{"formula": "rhombohedral Co₃Cu₃Sn₂", "sg": "R3̄m", "xc": "PET-OMat-S (machine-learned potential)", "ΔHf [eV atom⁻¹]": 0.10}
{"formula": "orthorhombic AlPb₂NbO₆", "sg": "Pmm2", "case": "constrained to the ScPb₂NbO₆ lattice", "xc": "mBJ", "calculated band-gap energy [eV]": 2.50}
{"formula": "ZrSi", "sg": "Cmmm", "xc": "LAK", "density of states within about 0.2 eV of the Fermi energy [states/eV per atom]": 0.393, "Fermi-surface average of vF [10⁵ m/s]": 5.128}
{"formula": "monoclinic HfS₃ (hafnium trisulfide)", "sg": "P2₁/m", "case": "-1% axial strain in the [001] direction", "xc": "DFT (PBE)", "calculated minimum direct energy gap [eV]": 1.139, "experiment": "HfS3 (monoclinic ZrSe3-type, P21/m): smallest direct gap 2.3 eV (nanostructure, UV-vis-NIR absorption)"}
{"formula": "rhombohedral NaInCl₄ (sodium tetrachloroindate)", "sg": "R3̄m", "xc": "DFT (PBEsol)", "me* [m₀]": 0.43}
{"formula": "LaLuAl2O6", "sg": "R32", "xc": "revTPSS", "orientationally averaged effective hole mass (harmonic average) [m₀]": 0.887}
{"formula": "hexagonal WMoS₄", "sg": "P6̄m2", "xc": "HSEsol", "calculated band-gap energy [eV]": 1.33, "experiment": "WMoS4 (alloy, P63/mmc): band gap 1.4 eV (photoluminescence at ambient conditions)"}
{"formula": "trigonal AlSbNP", "sg": "P3m1", "xc": "r2SCAN+rVV10", "density of states within about 0.2 eV of the Fermi energy [states/eV per atom]": 0.137}
{"formula": "orthorhombic ZrC₂O₆", "sg": "C222", "xc": "MACE-MPA-0 (machine-learned potential)", "ΔHf [eV atom⁻¹]": -1.71}
{"formula": "RbSr2AsBr2", "sg": "P-6m2", "xc": "r2SCAN meta-GGA", "lowest optical phonon frequency at Γ (imaginary shown as negative) [cm⁻¹]": 40.31}
{"formula": "rhombohedral Al₄C₂Sn", "sg": "R3m", "xc": "DFT-LDA", "ΔHf [eV atom⁻¹]": 0.08}
{"formula": "tetragonal GeSi₃", "sg": "P4̄m2", "xc": "DFT (PBE)", "calculated minimum direct energy gap [eV]": 0.632}
{"formula": "Nb2TiC", "sg": "P63/mmc", "xc": "DFT (PBEsol)", "density of states within about 0.2 eV of the Fermi energy [states/eV per atom]": 1.182}
{"formula": "hexagonal V₂WP₃", "sg": "P6̄2c", "xc": "LAK", "density of states within about 0.4 eV of the Fermi energy [states/eV per atom]": 0.451}
{"formula": "triclinic CuV₂O₆ (copper metavanadate)", "sg": "P1̄", "case": "biaxial ε∥ = -0.75%, (010) plane", "xc": "DFT (PBEsol)", "remark": "doubtful", "mean in-plane stress (negative in compression) [GPa]": -1.607}
{"formula": "Li5NCl2", "sg": "R-3m", "case": "+1.5% uniaxial strain along [1-100], other dimensions held", "xc": "DFT (PBEsol)", "static dielectric constant ε0": 10.6}